Compound & Space group & Case & experiment & Functional & Result \\
\hline
(001)-oriented InNb$_4$O$_6$ surface & P4/mmm, #123 & - & - & r2SCAN & work function 3.7 eV \\
ZrSnO$_4$ & Pmmm, #47 & - & - & HSE06 & formation energy -2.6 eV/atom \\
Pt$_3$SeS$_2$ & C2/c, #15 & - & - & HSE06 & computed least direct gap 1.55 eV \\
TiW$_{18}$O$_{38}$ & C2/m, #12 & - & - & r2SCAN+U & net magnetic moment 0.0 μB/atom \\
NbRhGe & F-43m & temperature: 300, grain: 20 & - & Boltzmann equation in r2SCAN+rVV10 & mean lattice thermal conductivity at 300 K by the Boltzmann equation in r2SCAN 36.36 W/(m K); lattice thermal conductivity in its worst direction at 300 K by the Boltzmann equation in r2SCAN 36.36 W/(m K); ratio of the best direction's lattice thermal conductivity to the worst's at 300 K by the Boltzmann equation in r2SCAN 1.00; mean width of the phonons, as a share of their frequency, at 300 K by the Boltzmann equation in r2SCAN 0.24 %; share of the lattice thermal conductivity that is tunnelling between modes at 300 K by the Boltzmann equation in r2SCAN 0.43 %; mean lattice thermal conductivity in r2SCAN with dispersion forces at 300 K in grains of 20 nm 9.21 W/(m K) \\
Li$_{16}$Cu$_5$Ge$_5$Te$_3$ & R3m, #160 & - & - & r2SCAN & volume 16 Å³/atom \\
ScSe & P-6m2 & - & - & r2SCAN & computed band gap 0.0 eV \\
MgCrCo2P2 & P21/m & double counting: fixed, bands: r2scan, kelvin: 600 & - & r2SCAN+DMFT at 600 K with a fixed double counting & resistivity's change with a tenth of the assumed scattering rate 6 %; paramagnet's electronic thermal conductivity at 600 K by DMFT 6.0 W/(m K) \\
Mo$_2$O$_4$(P$_2$O$_7$) & Cc, #9 & - & Mo2O4(P2O7) (Pnma): volume 13.79 Å³/atom (diffraction) & r2SCAN+U & volume 14 Å³/atom \\
2H-barium nickelate & P6$_3$/mmc, #194 & - & - & r2SCAN & net magnetic moment 0.0 μB/atom \\
(0001)-oriented Sc$_3$InTe$_6$ surface & R3, #146 & - & - & r2SCAN & surface energy 0.1 J/m2 \\
TaOBr$_2$ & C2/m, #12 & - & - & vdW-DF-cx & density 6.50 g/cm³; energy above competing phases -11 meV/atom \\